First-principles data

Q: What does HSE06 give for LaMoO₃ (space group #62)?
A: The calculated minimum direct band gap is 2.59 eV, the crystallographic density D_x is 7.16 g/cm^3 and the energy above the lowest-energy combination of other phases is 46 meV/atom.

Task: estimate the HSE06 result for AgZn₂AlTe₄ (space group #121).
Answer: calculated minimum direct band gap 2.08 eV

Task: estimate the HSE06 result for Cd₅Se₄S (space group #156).
Answer: calculated minimum direct band gap 1.57 eV and calculated band gap with SOC 1.44 eV

Q: What does r2SCAN+U give for AgCuFeO₄ (space group #12)?
A: The calculated minimum direct band gap is 0.46 eV.

Q: What does HSE06 give for Ba₂HOI (space group #67)?
A: The calculated minimum direct band gap is 4.63 eV.

Q: What does HSE06 give for Mg2ZnSe2S (space group Cmc21)?
A: The calculated minimum direct band gap is 3.56 eV and the calculated band gap with SOC is 3.47 eV.

Task: estimate the HSE06 result for BaSe₂S (space group #113).
Answer: calculated minimum direct band gap 2.02 eV

Q: What does HSE06 give for Te (space group #97)?
A: The calculated minimum direct band gap is 1.61 eV and the calculated band gap with SOC is 1.36 eV.
Experiment gives Te (P3121) a band gap of 0.33 eV (bulk). Experiment gives Te (P3221) a band gap of 0.33 eV.

Task: estimate the HSE06 result for MnCr₂O₈ (space group #147).
Answer: calculated minimum direct band gap 2.95 eV

Task: estimate the r2SCAN+D4 result for C6O3N6 (space group P63/m).
Answer: calculated minimum direct band gap 4.35 eV

Task: estimate the HSE06 result for Na₂Sn(BO₃)₂ (space group #148).
Answer: calculated minimum direct band gap 5.84 eV

Task: estimate the HSE06 result for AgAlSnSe4 (space group I-4).
Answer: calculated minimum direct band gap 2.09 eV

Q: What does HSE06 give for (SOF₃)(PF₆) (space group #62)?
A: The calculated minimum direct band gap is 7.31 eV.

Q: What does HSE06 give for Ge2Te3 (space group P-31m)?
A: The calculated minimum direct band gap is 1.41 eV.

Task: estimate the HSE06 result for half-Heusler YPdSb.
Answer: calculated minimum direct band gap 1.32 eV

Task: estimate the HSE06 result for cubic perovskite SrSiO₃.
Answer: calculated minimum direct band gap 5.41 eV

Task: estimate the HSE06 result for Bi₂Sn₃Te₆ (space group #166).
Answer: calculated minimum direct band gap 0.56 eV

Q: What does HSE06 give for Ba5P4 (space group Cmce)?
A: The calculated minimum direct band gap is 1.79 eV.

Q: What does r2SCAN+U give for Na₂LiMg(CO₃)(PO₄) (space group #11)?
A: The calculated minimum direct band gap is 5.65 eV.

Q: What does HSE06 give for BaHf(BO₃)₂ (space group #167)?
A: The calculated minimum direct band gap is 6.59 eV.

Task: estimate the HSE06 result for TbMoB₄ (space group #55) (remark: 4f levels left out).
Answer: calculated minimum direct band gap 0.59 eV and calculated band gap with SOC 0.46 eV

Q: What does HSE06 give for Th₂N₂Te (space group #139)?
A: The calculated minimum direct band gap is 2.38 eV and the calculated band gap with SOC is 1.94 eV.

Q: What does r²SCAN give for CsLiSO₃·2H₂O (space group #8)?
A: The calculated minimum direct band gap is 5.42 eV.

Task: estimate the HSE06 result for Ag2NiF4 (space group Pbam).
Answer: calculated minimum direct band gap 2.85 eV